Simulation summary

Calculations on Pb2TiMoO6 (Fm-3m) (on the lattice of Ba2TiMoO6) with PBEsol (remark: doubtful) yield a net magnetization of 0.06 μB per atom.
Calculations on RbCuVN2 (#115) with PBEsol yield a net magnetization of 0.17 μB per atom.
Calculations on CaV4O8 (R-3m) with r²SCAN yield a net magnetization of 0.46 μB per atom.
With PBE, we obtain for CoNiSi (#216) (in the unit cell of PtNiSi) a net magnetization of 0.63 μB per atom.
With LDA, we obtain for CaMnAsBi (#139) a net magnetization of 0.00 μB per atom.
Calculations on Co3O4 (Fd-3m) with revPBE yield a net magnetization of 0.00 μB per atom.
With r²SCAN, we obtain for HfMnB (#189) a net magnetization of 0.59 μB per atom.
With PBE, we obtain for MnCoPd2 (#47) (biaxially strained by +2.4% in the (100) plane, cell otherwise fixed) a net magnetization of 1.62 μB per atom.
With PBE, we obtain for Ni3O4 (Fd-3m) (at 8 GPa) a net magnetization of 0.00 μB per atom.
With PBE, we obtain for RuCo5Ni2Al18 (Cm) a net magnetization of 0.00 μB per atom.
With PBE, we obtain for Sc2MnSe4 (Fd-3m) a net magnetization of 0.71 μB per atom. In the lab, it shows a saturation moment per atom of 0.6786 μB (single crystal, in a saturating field, 0.5 K, pulsed-field magnetization to 23 T).
With PBE+rVV10L, we obtain for a sheet of SbVSe4 (on the lattice of SbNbSe4) a net magnetization of 0.08 μB per atom.